When HoFeO3 (Pnma) is measured, a = 5.591, b = 7.602, c = 5.278 Å (diffraction, on the paper's own axes).
Task: estimate the PBE0 result for HoFeO3 [Pnma].
Answer: lattice constant a 5.571 Å, lattice constant b 7.588 Å and lattice constant c 5.247 Å